Simulation summary

Compound, Symmetry, System, experiment, Method, Volume per atom [Å^3/atom]
SrPb3, Pm-3m, -1% biaxial strain in the (001) plane, unstrained SrPb3 (P4/mmm): volume = 30.84 Å³/atom (diffraction), SevenNet-0 (machine-learned potential), 31.8
Ta2Nb2CN3, No. 8, -, -, DFT (PBEsol), 13.0
Ti2RhGa, No. 47, -, -, PET-OMat-S (machine-learned potential), 15.3
SiGe, No. 8, -, -, PET-MAD-S 1.6 (machine-learned potential), 22.3